At the DFT-PBEsol level, a V_P⁰ center in TaLi2PO6 (R3) (40 atoms per supercell) shows a mean outward displacement of first-shell atoms from the defect site of 0.133 angstrom and a maximum atomic displacement in the host lattice of 1.188 angstrom.
According to WC, MnP-type PdSi (001) (d_slab = 12.3 Å) has an E_surf of 1.89 J/m².
At the DFT-PBEsol level, FeLiSSe (P3m1) shows an electronic density of states near the Fermi level (within about 0.4 eV) of 0.652 states/eV per atom.
At the PET-MAD-S 1.6 (machine-learned potential) level, TiTlCsF6 (P3m1) shows a bulk modulus B of 27 GPa.
At the DFT-PBE level, Ga3InAs2Sb2 (11-20) (P3m1) (d_slab = 4.3 Å) shows an E_surf of 0.27 J/m².
At the SCAN level, PtNiCo2Si8 (I4/mmm) (remark: doubtful: it includes the strain energy of another functional's geometry) shows a formation energy of -0.47 eV per atom.
According to MEAM (force field), hexagonal close-packed Ir (10-10) (d_slab = 7.1 Å) has an E_surf of 2.86 J/m².
At the DFT-PBEsol level, ordered Sb2Se1.5Te1.5 (010) (C2/m) (d_slab = 8.3 Å) shows an electron affinity χ of 4.08 eV.
At the DFT-PBE level, ZnCo (10-10) (P63/mmc) (d_slab = 9.0 Å) shows a magnetic moment of 0.68 μB per atom.
At the DFT-PBEsol level, ordered PbS0.5Se0.5 (110) (P4/mmm) (d_slab = 12.0 Å) shows a valence band maximum below the vacuum level of 4.42 eV.
At the DFT-PBEsol level, rock-salt TiC (001) (Fm-3m) (d_slab = 17.2 Å) shows an electronic density of states near the Fermi level (within about 0.2 eV) of 0.127 states/eV per atom.
At the PET-OMat-S (machine-learned potential) level, the (110) surface of GaAlP2 (Pmc21) (10.0 Å film) shows an E_surf of 0.72 J/m².
According to PET-OMat-S+D3(BJ) (machine-learned potential), a V_S⁰ center (site 1 of 2) in ordered Al0.5In1.5S3 (R3) (relative to the pure elements, supercell of 30 atoms) has a ΔE_f of 2.25 eV.
According to HSE06@PBE, SnSi5 (010) (Imm2) (film thickness: 5.9 Å, termination: H) has a computed E_g^dir of 1.796 eV.
At the PET-OMAD-S (machine-learned potential) level, the (11-20) surface of TaCrC2 (P-6m2) (5.4 Å film) shows an E_surf of 2.15 J/m².
In the lab, Bi2Se3 (tetradymite-type layered, R-3m) shows an optical gap of 0.63 eV (few layers, film, 3 layers, optical absorption). At the HSE06@PBE level, a sheet of rhombohedral Bi2Se3 (R-3m) (2 layers) shows a computed E_g^dir of 0.873 eV.
At the DFT-PBEsol level, Cr2BaAs2 (101) (I4/mmm) (d_slab = 3.8 Å) (remark: not the ground state; doubtful) shows a spin polarization near the Fermi level of 48.27 % and a highest spin moment of any atom of 3.499 μ_B.
According to SevenNet-l3i5 (machine-learned potential), MoHfN2 (P-6m2) has a Hill shear modulus of 100.8 GPa, a polycrystalline Young's modulus (Hill) of 273.1 GPa, an elastic stiffness coefficient c11 of 435.8 GPa, an elastic stiffness coefficient c12 of 243.1 GPa, an elastic stiffness coefficient c13 of 234.6 GPa and an elastic stiffness coefficient c33 of 542.0 GPa.
According to PBE+D3, ordered Cs0.5Rb0.5O (Pmmn) has a formation energy of -1.27 eV per atom.
According to rev-vdW-DF2, Cl substituting for O (4-fold site) in hexagonal La2O3 (P-3m1) (1 in 18) (remark: doubtful: it includes the strain energy of another functional's geometry) has a ΔE_sub of 4.77 eV.
According to DFT-PBE, NiAs-type SnAu (10-10) (d_slab = 7.6 Å) has an E_surf of 0.53 J/m².
According to DFT-PBEsol, ordered Mg0.6Zn0.4O (110) (I4/mmm) (d_slab = 6.4 Å) has a computed energy band gap of 1.73 eV.
According to DFT-r2SCAN, SnPbSe2 (100) (P4/nmm) (d_slab = 4.3 Å) has a computed energy band gap of 1.53 eV.
According to DFT-r2SCAN, an In_Ga⁰ center (site 2 of 3) in ordered In0.5Ga1.5O3 (Cm) (relative to the pure elements, supercell of 30 atoms) has a ΔE_f of 1.41 eV.
In experiments on undoped FeNbSb (F-43m), the band gap is 0.51 eV (at an unstated temperature, from high-temperature transport measurements). At the DFT-PBE level, a V_Fe⁰ center in half-Heusler FeNbSb (24 atoms per supercell) (remark: doubtful: the moment doesn't fit the electron count, so bands are partly filled on this k-mesh) shows a computed largest gap near E_F of 0.474 eV and a computed HOMO-LUMO gap of 0.000 eV.
At the DFT-PBEsol level, a Ta_Mo⁰ center in a sheet of MoTaS4 (relative to the pure elements, supercell of 36 atoms) shows a ΔE_f of -0.53 eV.
According to DFT-PBE, ordered CsCl0.2Br0.8 (100) (I4/m) (d_slab = 5.6 Å) (remark: doubtful: it includes the strain energy of another functional's geometry) has an E_surf of 0.14 J/m².
In the lab, InAs (F-43m) shows a surface energy of 0.43 J/m² (single crystal, (110) face, indentation). At the PET-OMAD-S+D3(BJ) (machine-learned potential) level, wurtzite InAs (11-20) (P63mc) (d_slab = 6.6 Å) shows an E_surf of 0.75 J/m².
At the DFT-r2SCAN level, the (11-20) surface of Ni3CuSn2 (P-6m2) (8.6 Å film) shows an E_vac − E_F of 4.57 eV.
According to PET-OMat-S (machine-learned potential), a Sb_Te center (next to 3 Cd and 1 Mn) in MnCd3Te4 (Pmm2) (1 out of 16) has a ΔE_sub of 1.26 eV.
At the DFT-PBEsol level, WTaSi4 (010) (Cmmm) (d_slab = 8.0 Å) shows an E_vac − E_F of 4.31 eV.
According to DFT-PBE, Zn3Cd2MgO6 (100) (C2) (d_slab = 5.1 Å) has an average nearest-neighbor distance of 1.951 angstrom, a film thickness (nucleus to nucleus) of 3.362 angstrom and a shortest interatomic distance d_min of 1.881 angstrom.